Task: estimate the r2SCAN+rVV10 result for Cs2Tl4Se3 (space group C2/m).
Answer: mean atomic volume 36.4 Å³/atom

Q: What does DFT (r2SCAN) give for PrMnNi<sub>4</sub> (space group #216)?
A: The mean atomic volume is 14.3 Å³/atom.

Task: estimate the DFT (r2SCAN) result for Lu<sub>2</sub>TaO<sub>4</sub>(AsO<sub>4</sub>) (space group #82).
Answer: mean atomic volume 11.7 Å³/atom

Q: What does r2SCAN+rVV10 give for CaY<sub>2</sub>ThTe<sub>6</sub> (space group #43)?
A: The mean atomic volume is 36.0 Å³/atom.

Task: estimate the HSEsol result for Ba<sub>2</sub>SrAg<sub>3</sub>P<sub>3</sub> (space group #156).
Answer: mean atomic volume 24.3 Å³/atom

Task: estimate the DFT (PBE) result for Zr6GeSb2 (space group P-62m).
Answer: mean atomic volume 22.0 Å³/atom

Task: estimate the r2SCAN+D3 result for HgAuSCl (space group #11).
Answer: mean atomic volume 25.9 Å³/atom

Q: What does r2SCAN+rVV10 give for Na<sub>5</sub>Te<sub>3</sub> (space group #87)?
A: The mean atomic volume is 27.7 Å³/atom.

Task: estimate the DFT (r2SCAN) result for ScIr3Al2 (space group P-3m1).
Answer: mean atomic volume 14.4 Å³/atom

Q: What does DFT (r2SCAN) give for Zn<sub>3</sub>FeSe<sub>4</sub> (space group #8)?
A: The mean atomic volume is 22.7 Å³/atom.

In experiments on CsBeF3 (Pnma), the volume is 18.54 Å³/atom (diffraction).
Task: estimate the DFT (r2SCAN) result for CsBeF<sub>3</sub> (space group #62).
Answer: mean atomic volume 18.3 Å³/atom

Q: What does DFT (r2SCAN) give for CaPd<sub>4</sub>Cd<sub>3</sub> (space group #139)?
A: The mean atomic volume is 17.7 Å³/atom.

Task: estimate the DFT (r2SCAN) result for Mn<sub>2</sub>Fe<sub>2</sub>GaN<sub>5</sub> (space group #5).
Answer: mean atomic volume 11.0 Å³/atom

Q: What does r2SCAN+rVV10 give for Cs<sub>2</sub>MnCrO<sub>4</sub> (space group #36)?
A: The mean atomic volume is 19.2 Å³/atom.

Task: estimate the r2SCAN+U result for Fr3NiCl5 (space group C2/m).
Answer: mean atomic volume 36.0 Å³/atom

Q: What does DFT (PBE) give for Rb<sub>2</sub>MnCrO<sub>4</sub> (space group #82)?
A: The mean atomic volume is 17.5 Å³/atom.

Q: What does DFT (r2SCAN) give for K<sub>2</sub>(BF<sub>4</sub>)Cl (space group #115)?
A: The mean atomic volume is 18.8 Å³/atom.

Task: estimate the r2SCAN+U result for CdFeF<sub>4</sub> (space group #15).
Answer: mean atomic volume 12.6 Å³/atom

Task: estimate the DFT (r2SCAN) result for LiSn<sub>2</sub>Te<sub>3</sub> (space group #151).
Answer: mean atomic volume 29.4 Å³/atom

Q: What does DFT (r2SCAN) give for Zr<sub>2</sub>Fe<sub>3</sub>Co (space group #166)?
A: The mean atomic volume is 14.8 Å³/atom.

Task: estimate the DFT (r2SCAN) result for CsF<sub>3</sub> (space group #58).
Answer: mean atomic volume 25.2 Å³/atom

Q: What does r2SCAN+rVV10 give for Al(OH)F<sub>2</sub> (space group #141)?
A: The mean atomic volume is 11.7 Å³/atom.

Q: What does r2SCAN+rVV10 give for Ag<sub>3</sub>Au<sub>2</sub>SbTe<sub>4</sub> (space group #36)?
A: The mean atomic volume is 26.6 Å³/atom.

Task: estimate the DFT (r2SCAN) result for Pd<sub>2</sub>Pb<sub>13</sub>Bi<sub>2</sub> (space group #139).
Answer: mean atomic volume 29.3 Å³/atom

Q: What does DFT (r2SCAN) give for BaZnBiSb (space group #139)?
A: The mean atomic volume is 31.5 Å³/atom.

Q: What does DFT (r2SCAN) give for antiperovskite Sc<sub>3</sub>AlC?
A: The mean atomic volume is 18.2 Å³/atom.

Q: What does DFT (PBE) give for NaMoO<sub>3</sub> (space group #221)?
A: The mean atomic volume is 11.8 Å³/atom.

Task: estimate the DFT (r2SCAN) result for K<sub>4</sub>Mn<sub>7</sub>As<sub>6</sub> (space group #5).
Answer: mean atomic volume 23.6 Å³/atom

Q: What does r2SCANh give for La3AcN2Te3 (space group Cm)?
A: The mean atomic volume is 30.2 Å³/atom.

In experiments on PbSc2S4 (Pnma), the volume is 21.40 Å³/atom (diffraction).
Q: What does DFT (r2SCAN) give for PbSc<sub>2</sub>S<sub>4</sub> (space group #62)?
A: The mean atomic volume is 21.7 Å³/atom.

Task: estimate the DFT (r2SCAN) result for Mo2Si2N5 (space group R3m).
Answer: mean atomic volume 10.5 Å³/atom

Task: estimate the r2SCAN+rVV10 result for Na2CdSe2 (space group P21/c).
Answer: mean atomic volume 25.0 Å³/atom